crystal  space group  system  functional  remark  result  experimental value
InGaAl2P4  P-4m2  -  r²SCAN  doubtful  electron band mass 0.31 m_0  -
hcp Ni  P63/mmc  -  GGA-PBEsol  -  magnetic moment 0.6 μB/atom  Ni (fcc, Fm-3m): saturation moment per atom = 0.606 μB (0 K)
B2 RhAl  -  external pressure of 6 GPa  WC  -  calculated VBM–CBM gap 0.0 eV  -
TaMoS2Te2  P-6m2  -  LDA  -  ΔHf -0.7 eV atom⁻¹  -
MnPdTe2  P-3m1  -1.5% uniaxial strain along [0001], other dimensions held  LDA  -  N(E) within ~0.2 eV of EF 0.574 states/eV per atom; degree of spin polarisation around EF 3.26 %; highest spin magnetic moment among all atomic sites 3.553 Bohr magnetons  -
3R-MoSSe  R3m  -  LDA  -  V/N 18 Å3/atom  -
NiAg  R-3m  -  vdW-DF2  without LO-TO splitting  highest Γ-point phonon frequency 217 1/cm  -
HfTiGe2Si2  F222  +1.6% (010) biaxial strain  CHGNet 0.3.0 (machine-learned potential)  -  V/N 17 Å3/atom  -
Cs2TiF6  P-3m1  -  r²SCAN  -  single-crystal elastic constant C33 33.76 GPa; single-crystal elastic constant C44 14.03 GPa; Poisson's ratio (Hill) 0.295; isotropic aggregate VP 3.205 km/s; polycrystalline transverse sound velocity 1.729 km/s; Debye temperature from elastic constants 217.9 K  -
GeSSe  P3m1  -  LDA  -  ΔHf -0.2 eV atom⁻¹  -
Pb2ZrTiO6  Pmm2  -  BLYP  -  calculated VBM–CBM gap 2.5 eV  -
YFe4Al8  I4/mmm  +0.8% biaxial strain in the (001) plane  GGA-PBEsol  -  strain along the (001) plane normal -0.307 %  -
TiO2  P42/nmc  external pressure of 2 GPa  GGA-PBE  -  V/N 10 Å3/atom  TiO2 (P42/mnm) at ambient pressure: volume = 10.41 Å³/atom (diffraction)
KScO2  R-3m  +0.8% (0001) biaxial strain  MACE-MPA-0 (machine-learned potential)  -  lowest ω_opt(Γ) (< 0 if imaginary) 113.4 1/cm  -
In2GaN3  Pm  uniaxial strain ε = +1.2% along [010]  PET-OMat-S (machine-learned potential)  -  V/N 15 Å3/atom  -
RuNi  R-3m  +2% biaxial strain parallel to (0001), zero out-of-plane strain  GGA-PBE  -  mean distance to the closest neighbouring atom 2.608 Å; shortest Ru–X distance (X in the first shell) 2.608 Å; distance from ruthenium to the furthest atom in its first coordination sphere 2.672 Å  -
Co4Ni3Cu  Pmmm  -  PET-OMat-S (machine-learned potential)  -  bulk modulus B 189 GPa  -
Ca2RuNbO6  I4/m  -  LDA  -  magnetic moment 0.1 μB/atom  -
wurtzite CdSe  P63mc  uniaxial strain ε = +3% along [0001]  PBEsol+D3(BJ)  -  lowest ω_opt(Γ) (< 0 if imaginary) 31.78 1/cm  -
GeBi3SbSe7  P3m1  -  LDA  doubtful: it includes the strain energy of another functional's geometry  ΔHf -0.3 eV atom⁻¹  -
CdZnS2  Pm  +1.5% (001) biaxial strain  RPBE  -  calculated minimum direct band gap 1.553 eV  -
Sc2Sb2SeS2Te3  -  ultrathin sheet  LDA  -  E_vac − E_VBM 5.6 eV  -
RuCo2NiSi8  P4/mmm  at 4 GPa  GGA-PBEsol  -  ΔV/V -2.052 %  -
double perovskite Ba2ZnOsO6  -  external pressure of 3 GPa  PET-OMat-S (machine-learned potential)  -  V/N 13 Å3/atom  -
palmierite-type Sr3V2O8  -  +2.4% strain along the [0001] axis, no transverse cell relaxation  MACE-MPA-0 (machine-learned potential)  -  E_strained − E_unstrained 4.606 meV per atom; uniaxial stress (+ tensile, − compressive) 3.995 GPa  -
Zr3Ti3In2C2  P4mm  -  LDA  -  N(E) within ~0.2 eV of EF 0.632 states/eV per atom; total-energy difference E − E(ordered P-4m2) 5.793 meV per atom  -
Cs2Rb2Cl3Br  P4mm  +1.6% biaxial strain parallel to (100), zero out-of-plane strain  GGA-PBE  -  mean distance to the closest neighbouring atom 3.587 Å; shortest Cl–X distance (X in the first shell) 3.543 Å; distance from chlorine to the furthest atom in its first coordination sphere 4.395 Å  -
SiO2  Ima2  -  GGA-PBEsol  -  a 9.830 Å; unit-cell parameter b 8.638 Å; lattice constant c 5.147 Å; crystallographic density Dx 1.826 g/cm3; mean distance to the closest neighbouring atom 1.615 Å; shortest O–X distance (X in the first shell) 1.609 Å  SiO2 (γ-tridymite (orthorhombic)): density = 2.26 g/cm³ (293 K)
LiCu6Cd  P4/mmm  -  AM05  doubtful: it relaxed to a cell whose proportions differ from the given one's by over 8%  V/N 12 Å3/atom  -
Sn2PtS5Se  P3m1  uniaxial strain ε = +0.5% along [0001]  LDA  -  electron band mass 0.35 m_0  -
calcite-type GaBO3  R-3c  -  GGA-PBE  without LO-TO splitting  highest Γ-point phonon frequency 1227 1/cm  -
CaCd2  P63/mmc  -  PET-OMat-S (machine-learned potential)  -  shear modulus (VRH average) 13.94 GPa; Hill-averaged Young's modulus 37.13 GPa; single-crystal elastic constant C11 59.95 GPa; single-crystal elastic constant C12 35.05 GPa; single-crystal elastic constant C13 21.94 GPa; single-crystal elastic constant C33 55.23 GPa  -